Simulation summary

- tetragonal NbCu2 (I4/mmm, #139): r2SCAN (remark: without LO-TO splitting) maximum zone-center phonon frequency (no LO-TO splitting) 225 1/cm
- hexagonal Au2Sb (P6_3/mmc, #194): PBEsol average volume per atom 21 Å³/atom
- tetragonal YHfAs (P4/nmm, #129): HSE06 lowest zone-center optical phonon frequency (negative if imaginary) 109.9 1/cm
- CsAcO2 (P63/mmc): LDA Debye characteristic temperature from elastic data 225.4 K
- Sc3O (P63/mcm): SevenNet-0 (machine-learned potential) lowest zone-center optical phonon frequency (negative if imaginary) -237.0 1/cm
- orthorhombic ZnSbP (I2_12_12_1, #24), in the ZnAsP lattice: MACE-MPA-0 (machine-learned potential) (remark: without LO-TO splitting) maximum zone-center phonon frequency (no LO-TO splitting) 304 1/cm
- BAl4Sb5 (Cm): HSE06 bulk modulus B 62 GPa
- monoclinic Ca5B3O9F (Cm, #8), at 4 gigapascals: r2SCAN (remark: without LO-TO splitting) maximum zone-center phonon frequency (no LO-TO splitting) 1371 1/cm
- trigonal SrCuO6I (P312, #149), +1.5% axial strain along [1-100] at fixed cross-section: AM05 (remark: doubtful) strain energy per atom 1.515 meV/atom, uniaxial stress (tension positive) 2.358 GPa
- Rh2O3(II)-type In2O3, ε_biax = -1.5% in the (010) plane: PET-OMat-S (machine-learned potential) strain energy per atom 4.925 meV/atom, half-trace of the in-plane stress tensor (compression negative) -4.184 GPa
- monoclinic Sb2O5 (C2/c, #15): MACE-MPA-0 (machine-learned potential) ΔEf -1.4 eV/atom [measured: formation enthalpy -971.9 kJ/mol (298 K, Barin thermochemical tables)]
- Ta2Au2In (I4/mmm), on the lattice of Ta2Rh2In: PBEsol ρ × λ parallel to the c axis 15.04 10⁻¹⁶ Ω m²
- C (Fd-3m), +1.12% shear strain between [001] and [110]: AIREBO (force field) (remark: without LO-TO splitting) maximum zone-center phonon frequency (no LO-TO splitting) 1651 1/cm [measured: unstrained C (diamond, Fd-3m): highest zone-centre phonon 1332 cm⁻¹ (single crystal, T2g, Raman)]
- rhombohedral ZnIn4P4S (R3m, #160): PET-OMat-S (machine-learned potential) bulk modulus B 58 GPa
- tetragonal AgHg2InS4 (I-42m, #121), +3% axial strain in the [001] direction: LDA strain energy per atom 1.751 meV/atom, uniaxial stress (tension positive) 0.834 GPa
- orthorhombic Ta3Ir5 (Amm2, #38): LDA calculated VBM–CBM gap 0.0 eV
- CsRbTeF6 (P3): PBEsol ΔEf -2.5 eV/atom
- CuAu-ordered AgInSe2: HISS conduction-band effective mass 0.12 m_0
- half-Heusler LuNiSb: r2SCAN a 6.225 Å, density 9.789 g/cm³, ⟨dNN⟩ 2.695 Å, Lu–neighbour distance averaged over the 4 closest atoms 2.695 Å [measured: a = 6.219 Å (diffraction)]
- CdZnHg2STe3 (Amm2), -0.8% biaxial strain in the (001) plane: r2SCAN calculated Eg (direct) 0.222 eV
- tetragonal BaSiCl4F2 (I4/mmm, #139): PBEsol average volume per atom 29 Å³/atom
- rhombohedral Mg3Ga2O6 (R3m, #160), in the Mg3In2O6 lattice: GW (G0W0 from HSE06) calculated Eg (direct) 3.852 eV
- Bi2O2ClBr (P4mm): PBEsol (remark: without LO-TO splitting) maximum zone-center phonon frequency (no LO-TO splitting) 465 1/cm
- 4H hexagonal Ag, -2.4% axial strain in the [11-20] direction: MACE-MPA-0 (machine-learned potential) strain energy per atom 2.871 meV/atom, uniaxial stress (tension positive) -2.271 GPa